Compound	Symmetry	System	Method	Remark	Result	lab value
ordered Ba0.8Ca0.2Te	#166	-	DFT-r2SCAN	-	lowest optical-branch frequency at the BZ center (negative for an imaginary mode) 35.20 cm-1	-
Ag5In	#189	-	MACE-MPA-0 (machine-learned potential)	-	cell volume per atom 19 Å³/atom	-
K2NaLuF6	#87	in the Rb2NaLuF6 lattice	DFT-r2SCAN	without LO-TO splitting	top zone-centre optical mode 490 cm-1	-
NaYIn2Br6	#146	-	SevenNet-0 (machine-learned potential)	-	Hill-averaged shear modulus GH 4.31 GPa; Hill-averaged Young's modulus 11.94 GPa; C11 25.35 GPa; C12 17.84 GPa; C13 13.79 GPa; C33 19.61 GPa	-
Mg2GaPN4	Pmn21	-	r2SCAN+D4+SOC	-	cell volume per atom 11 Å³/atom	-
Mg3Pt2Au	#123	(110)-plane biaxial strain: +0.75%	SCAN	-	DOS within ~0.2 eV of EF 0.226 states/eV per atom	-
Pb2LaTaO6	#148	-	DFT-r2SCAN	-	lowest optical-branch frequency at the BZ center (negative for an imaginary mode) 41.82 cm-1	-
Pd2Au2Zn	#139	-	HISS	-	lowest optical-branch frequency at the BZ center (negative for an imaginary mode) 71.56 cm-1	-
ordered Mg0.2Cd0.2Zn0.6Te	#44	-	DFT-PBEsol	-	bulk modulus B 45 GPa	-
ordered Ca5Mg0.5Cd0.5	#139	-	PET-OMat-S (machine-learned potential)	-	cell volume per atom 38 Å³/atom	-
yttrium platinum antimonide	#216	-	TM	-	cell volume per atom 23 Å³/atom	volume = 23.05 Å³/atom (diffraction)
wurtzite cadmium selenide	-	+2.25% [1-100]/[0001] shear strain	DFT-r2SCAN	-	average nearest-neighbour interatomic distance 2.654 angstrom; minimum first-shell coordination distance d_min of Se 2.653 angstrom; longest Se bond length in the first coordination shell 2.661 angstrom	-
Mn2FeSi	#216	in the Mn2FeGe lattice	DFT (LDA)	doubtful	DOS within ~0.2 eV of EF 0.511 states/eV per atom; average electron speed at the Fermi level 1.539 10⁵ m/s; spin polarisation in the vicinity of the Fermi level 81.29 %; largest on-site spin moment 2.678 Bohr magnetons	-
La2Y2O4TeSe	Amm2	+2% biaxial strain in the (001) plane	LC-ωPBE	-	calculated band gap Eg 7.3 eV	-
D03 Fe3Ga	#225	-	r2SCAN+SOC	-	magnetization M 1.9 μB/atom	-
Cd2SiS4	#121	[100] axis strained uniaxially by +2%	DFT-HSE06	-	calculated band gap Eg 3.1 eV	-
γ-MoC	P-6m2	+1% biaxial strain in the (10-10) plane	DFT-r2SCAN	-	calculated band gap Eg 0.0 eV	unstrained MoC (phase not stated): band gap = 0 eV (a metal, no gap)
LaAuSn	#186	(0001)-plane biaxial strain: -1%	DFT-r2SCAN	-	cell volume per atom 26 Å³/atom	-
zinc-blende BP	F-43m	-	DFT-PBEsol	without LO-TO splitting	top zone-centre optical mode 810 cm-1	highest zone-centre phonon = 794 cm⁻¹ (zinc blende, 300 K, Raman scattering)
Ca3SSe2	P-3m1	-	DFT-r2SCAN	-	lattice parameter a 4.145 angstrom; unit cell dimension c 10.16 angstrom; ρ_calc 3.408 g/cm3; average nearest-neighbour interatomic distance 2.921 angstrom; minimum first-shell coordination distance d_min of Se 2.954 angstrom; longest Se bond length in the first coordination shell 2.955 angstrom	-
AgAuN4Te2	P-1	-	rVV10	-	lowest optical-branch frequency at the BZ center (negative for an imaginary mode) 39.70 cm-1	-
SrRu2S4O2	#5	(001)-plane biaxial strain: +1%	DFT-r2SCAN	-	lowest optical-branch frequency at the BZ center (negative for an imaginary mode) 43.69 cm-1	-
NiAu3	#123	-	DFT-PBEsol	-	enthalpy of formation 0.0 eV atom⁻¹	-
BaPdGa3	#107	-	DFT-PBEsol	-	lowest optical-branch frequency at the BZ center (negative for an imaginary mode) 74.53 cm-1; phonon-limited basal-plane resistivity at room temperature 20.36 μΩ·cm; phonon contribution to the c-axis resistivity at room temperature 33.36 μΩ·cm; EPC constant λ 0.535; 300 K electron mean free path 6.212 nm	-